PdNi$_{6}$ (R$\bar{3}$, no. 148), +0.75% [1$\bar{1}$00]/[0001] shear strain by PBE → theoretical energy band gap 0.00 eV
Al$_{3}$AsSb$_{2}$ (Imm2, no. 44), biaxially strained by +2.4% in the (001) plane by GW (G0W0 from PBEsol) → theoretical energy band gap 1.39 eV
Rb$_{2}$Au$_{2}$Zr$_{2}$PN$_{3}$ (Fmm2, no. 42), in the unit cell of Rb$_{2}$Au$_{2}$Ti$_{2}$PN$_{3}$ by vdW-DF-cx → theoretical energy band gap 0.59 eV
ZrV3O8 (C2/m) by PBE+U → theoretical energy band gap 0.86 eV
Hg$_{2}$SSe (P$\bar{4}$m2, no. 115) by RPBE+D3 → theoretical energy band gap 0.00 eV
Ta$_{10}$Ge$_{3}$Si$_{3}$ (Fmm2, no. 42), -1% [100] uniaxial strain by PBE → theoretical energy band gap 0.00 eV
Mg2CdSnO4 (Pm), at 4 GPa by LDA (VWN) (remark: doubtful: the cells may differ in a second way, such as a distortion that only some of them made, so their differences needn't come from the stated change) → theoretical energy band gap 1.01 eV
rubidium hexafluoroantimonate (R$\bar{3}$, no. 148), biaxially strained by -1.2% in the (10$\bar{1}$0) plane by GW (G0W0 from PBEsol) → theoretical energy band gap 9.50 eV
LiAc$_{4}$HgGe$_{2}$ (R$\bar{3}$m, no. 166) by PBEsol → theoretical energy band gap 0.00 eV
NaGe$_{3}$P$_{3}$ (Pmc2$_{1}$, no. 26), biaxially strained by -2% in the (001) plane by PBEsol → theoretical energy band gap 1.03 eV [expt.: unstrained NaGe3P3 (Pmc21): band gap = 2.06 eV (powder, diffuse reflectance)]
CaAl$_{2}$HfO$_{6}$ (Imm2, no. 44), +2.4% [100] uniaxial strain by LDA → theoretical energy band gap 3.98 eV
In$_{3}$GaO$_{6}$ (R3, no. 146), biaxially strained by +1.2% in the (0001) plane by HSEsol → theoretical energy band gap 2.44 eV
Cs2GeCl6 (Fm-3m), -1.5% biaxial strain in the (001) plane by PBE0@PBE → theoretical energy band gap 4.18 eV
Pd$_{3}$AuSn$_{2}$ (P$\bar{3}$m1, no. 164), -1% [1$\bar{1}$00] uniaxial strain by PW91 → theoretical energy band gap 0.00 eV
cubic barium titanium oxide, -2.4% biaxial (001) strain at constant perpendicular cell length by LDA+U → theoretical energy band gap 2.21 eV [expt.: unstrained BaTiO3 (Pm-3m): band gap = 3.41 eV (thermal gap from high-temperature equilibrium conductivity (above 600 C), conductivity minimum vs PO2)]
BST 50/50 (Fm$\bar{3}$m, no. 225), -4.5% axial strain along [111] at fixed cross-section by PBE → theoretical energy band gap 1.70 eV [expt.: BaSrTi2O6 (alloy, Pm-3m): band gap = 3.46 eV (film, optical absorption edge)]